Simulation summary

HSE06 hybrid DFT predicts that a neutral O interstitial in Pb6S2SeTe3 [C2] (36-atom cell) has a calculated maximum gap around the Fermi energy of 1.062 eV. N12 predicts that the V_Zn[0] defect (site 4 of 7) in ordered Hg₀.₁₂₅Zn₀.₈₇₅S [Cm] (cell size N_atoms = 32) has a calculated maximum gap around the Fermi energy of 1.924 eV and a calculated highest occupied to lowest unoccupied eigenvalue gap of 0.000 eV. GW (G₀W₀@r2SCAN) predicts that Cu₂SiS₃ [Cm] has a calculated maximum gap around the Fermi energy of 1.882 eV and a calculated highest occupied to lowest unoccupied eigenvalue gap of 1.882 eV. Experiment gives Cu2SiS3 (phase not stated) a band gap of 2.56 eV. WC predicts that the V_Si[0] defect (site 4 of 5) in GeSi₅ [P-6m2] (cell size N_atoms = 48) (remark: doubtful: the cell, or its vacuum, may be too small for this result) has a calculated maximum gap around the Fermi energy of 0.235 eV and a calculated highest occupied to lowest unoccupied eigenvalue gap of 0.235 eV. HSE06 hybrid DFT predicts that the Fe_Zn defect (site 3 of 3) in ordered ZnS₀.₄Se₀.₆ [Cm] (1/15 substitution) (remark: doubtful: the cell isn't fully relaxed) has a calculated maximum gap around the Fermi energy of 2.468 eV, a calculated highest occupied to lowest unoccupied eigenvalue gap of 2.468 eV, a net μ_spin per cell of 4 Bohr magnetons and a max. atomic spin moment ms of 3.552 Bohr magnetons. As measured, ZnS0.4Se0.6 (alloy, F-43m) has a band gap of 2.83 eV (film, optical transmittance). HSE06 hybrid DFT gives V substituting for Sn in Ag2ZnSnS4 [I-42m] (1 in 4) a calculated maximum gap around the Fermi energy of 1.409 eV, a calculated highest occupied to lowest unoccupied eigenvalue gap of 1.409 eV, a net μ_spin per cell of 1 Bohr magnetons and a max. atomic spin moment ms of 1.079 Bohr magnetons. WC gives the S_C defect in Al₄CO₄ [Cmc2₁] (1/4 substitution) a calculated maximum gap around the Fermi energy of 2.353 eV and a calculated highest occupied to lowest unoccupied eigenvalue gap of 0.945 eV. HSE06 hybrid DFT predicts that the V_Se[0] defect in Lu₂O₂Se [P6₃/mmc] (cell size N_atoms = 30) has a calculated maximum gap around the Fermi energy of 1.087 eV and a calculated highest occupied to lowest unoccupied eigenvalue gap of 0.967 eV. r2SCAN meta-GGA gives Sb substituting for As (next to 1 Al and 3 Ga) in Ga3Al3P4As2 [Pm] (1 in 4) a calculated maximum gap around the Fermi energy of 1.424 eV and a calculated highest occupied to lowest unoccupied eigenvalue gap of 1.424 eV. sX-LDA gives Hg₂CdMgSe₄ [P3m1] a calculated maximum gap around the Fermi energy of 0.617 eV and a calculated highest occupied to lowest unoccupied eigenvalue gap of 0.617 eV. HSE06 hybrid DFT predicts that the Liᵢ[0] defect in Zn₃MgSSe₃ [P3m1] (cell size N_atoms = 32) has a calculated maximum gap around the Fermi energy of 2.535 eV and a calculated highest occupied to lowest unoccupied eigenvalue gap of 0.000 eV. rVV10 predicts that the Na_Bi defect in tetradymite-type Bi₂Se₂Te (1/14 substitution) has a calculated maximum gap around the Fermi energy of 0.707 eV and a calculated highest occupied to lowest unoccupied eigenvalue gap of 0.000 eV. Measurements on undoped Bi2Se2Te (alloy, R-3m) find a band gap of 0.25 eV (ARPES at 10-80 K). DFT (PBEsol) gives the Zr_Sn defect in tetragonal rutile SnO₂ (25% Zr-doped) a calculated maximum gap around the Fermi energy of 1.731 eV and a calculated highest occupied to lowest unoccupied eigenvalue gap of 1.731 eV. Experimentally, undoped SnO2 (rutile, P42/mnm) has a band gap of 3.7 eV. HSE06 hybrid DFT predicts that the Ti_Zn defect in stannite-type ZnCu₂SiTe₄ (1/5 substitution) (remark: doubtful) has a calculated maximum gap around the Fermi energy of 1.155 eV and a calculated highest occupied to lowest unoccupied eigenvalue gap of 1.155 eV. In the lab, undoped ZnCu2SiTe4 (stannite, I-42m) shows a band gap of 1.47 eV (300 K, direct). HSE06 hybrid DFT predicts that Te substituting for Zn (site 2 of 3) in 6H-ZnS [P63mc] (1 in 24) has a calculated maximum gap around the Fermi energy of 1.586 eV and a calculated highest occupied to lowest unoccupied eigenvalue gap of 1.586 eV. Measurements on undoped ZnS (6H, P63mc) find a band gap of 3.84 eV. HISS gives Mn substituting for Si in Mg2SiO4 [P-3m1] (1 in 6) a calculated maximum gap around the Fermi energy of 4.065 eV, a calculated highest occupied to lowest unoccupied eigenvalue gap of 4.065 eV, a net μ_spin per cell of 3 Bohr magnetons and a max. atomic spin moment ms of 2.590 Bohr magnetons. In the lab, undoped Mg2SiO4 (forsterite, Pnma) shows a band gap of 8.7 eV (300 K, normal-incidence specular reflectance). HSE06 hybrid DFT predicts that the Mg_Ag defect in Ag₃Cs₃P₂ [R-3m] (1/12 substitution) has a calculated maximum gap around the Fermi energy of 1.940 eV and a calculated highest occupied to lowest unoccupied eigenvalue gap of 0.000 eV. HSE06 hybrid DFT gives the Oᵢ[0] defect in Ga₂In₂ScN₅ [R3m] (cell size N_atoms = 30) a calculated maximum gap around the Fermi energy of 1.851 eV and a calculated highest occupied to lowest unoccupied eigenvalue gap of 1.851 eV. HSE06 hybrid DFT gives a neutral H vacancy (site 2 of 2) in K4H2ClBr [P2/m] (32-atom cell) a calculated maximum gap around the Fermi energy of 2.688 eV, a calculated highest occupied to lowest unoccupied eigenvalue gap of 1.085 eV, a net μ_spin per cell of 1 Bohr magnetons and a max. atomic spin moment ms of 0.023 Bohr magnetons. HISS gives the Li_Na defect (site 2 of 2) in BiNa₂KBr₆ [R3] (1/6 substitution) a calculated maximum gap around the Fermi energy of 4.726 eV and a calculated highest occupied to lowest unoccupied eigenvalue gap of 4.726 eV. r2SCAN+rVV10 predicts that the Sn_P defect in CrLaP₂O₈ [P-3] (1/6 substitution) has a calculated maximum gap around the Fermi energy of 2.972 eV and a calculated highest occupied to lowest unoccupied eigenvalue gap of 0.000 eV. HSE06 hybrid DFT predicts that Sr substituting for Na in Na2B2Se7 [P-1] (1 in 8) has a calculated maximum gap around the Fermi energy of 1.637 eV and a calculated highest occupied to lowest unoccupied eigenvalue gap of 0.000 eV. DFT-LDA gives GeNO2 [Pm] a calculated maximum gap around the Fermi energy of 2.921 eV and a calculated highest occupied to lowest unoccupied eigenvalue gap of 2.921 eV. DFT (PBEsol) predicts that the P_N defect in WZn₃N₄ [I-42m] (1/16 substitution) has a calculated maximum gap around the Fermi energy of 1.217 eV and a calculated highest occupied to lowest unoccupied eigenvalue gap of 1.217 eV. In experiments on undoped WZn3N4 (Pmn21), the band gap is 4.0 eV (powder, diffuse reflectance).